First-principles data

According to DFT (r2SCAN), lanthanum oxycyanamide (Fmm2) has an average volume per atom of 16 Å3/atom.

According to r2SCAN, from the optical spectrum, YBiTe₈ (P4mm) has a plasma frequency of the Drude term of 6.70 eV.

At the DFT (r2SCAN) level, Li₂ZnAl₂ (R3̄m) shows a total solar absorptance of a smooth, flat surface of 29 %, a Q_LSP (−ε′/ε″) at 250 nm of 2.57, a reflectance at 250 nm of 79 %, a luminous transmittance in daylight (10 nm film) of 14 % and a reflectance difference between polarizations at 250 nm of 6 points.

According to phonons alone in PBEsol, at 300 K, SrGa₄ (I4/mmm) has an electron mean free path λ (300 K) of 12.8 nm.

At the DFT (r2SCAN) level, calcium perrhenate (I4̄) shows a formation energy of -2.1 eV per atom.

According to DFT (r2SCAN), AuBrCl₂ (C2/c) has a principal EFG component V_zz at Cl of 30.39 10²¹ V/m², a Cl quadrupolar asymmetry parameter η_Q of 0.08, a ³⁵Cl nuclear quadrupole resonance frequency of 30.06 MHz and a C_Q(³⁵Cl) of 60.04 MHz.

At the DFT (r2SCAN) level, Na₁₃Sn₃Te₂ (I4/mmm) shows a net magnetic moment μ of 0.0 μB/atom.

According to hybrid DFT (HSE06), cubic perovskite barium metasilicate (Pm3̄m) has a formation energy of -2.6 eV per atom. In the lab, BaSiO3 (P212121) shows a formation enthalpy of -1623.6 kJ/mol (298 K).

At the DFT (r2SCAN) level, BaNi2Ge (Pnma) shows a formation energy of -0.2 eV per atom.

According to r2SCAN+rVV10, InSnBr₃ (Cmcm) has a net magnetic moment μ of 0.0 μB/atom.

At the DFT (r2SCAN) level, MnThSe3 (Cmcm) shows an average volume per atom of 24 Å3/atom. When MnThSe3 (Cmcm) is measured, the volume is 23.95 Å³/atom (diffraction).

According to hybrid DFT (HSE06), cesium metazirconate (Cmcm) has a calculated direct band gap of 5.41 eV, a density ρ of 5.13 g/cc and a signed distance to the hull of all other phases (positive above) of -57 meV/atom. Experimentally, it has a density of 5.2 g/cm³ (orthorhombic, theoretical (X-ray) density).

According to DFT (r2SCAN), Li₃NbS₄ (Pm3̄m) has a density ρ of 3.22 g/cc, a signed distance to the hull of all other phases (positive above) of 258 meV/atom, a cohesive energy of 3.97 eV per atom and a total DOS at the Fermi energy of 0.38 per eV per atom. When Li3NbS4 (rock salt) is measured, the density is 2.92 g/cm³ (powder, mechanochemically prepared, may contain amorphous phase, gas pycnometry).

At the r2SCAN+rVV10 level, CaLa₂Se₄ (I4̄2d) shows a maximum Brillouin figure of merit n⁷p²/(ρv) of 775 10⁻⁹ m² s/kg, a pressure derivative of the average refractive index (dn/dP) of 15.68 10⁻³ per GPa, a maximum stress-optic coefficient of 11.99 per TPa and a maximum acousto-optic figure of merit M_2 for longitudinal waves of 21.91 10⁻¹⁵ s³/kg.

At the DFT (r2SCAN) level, TlMo₂S₄ (P3̄m1) shows a density ρ of 6.15 g/cc, a signed distance to the hull of all other phases (positive above) of 42 meV/atom, a cohesive energy of 4.39 eV per atom and a total DOS at the Fermi energy of 0.50 per eV per atom.

According to r2SCAN, of the electrons alone, at long wavelengths, K₂SeO₃ (P3̄) has a real part of the refractive index of 1.584 and a n_max − n_min of 0.059.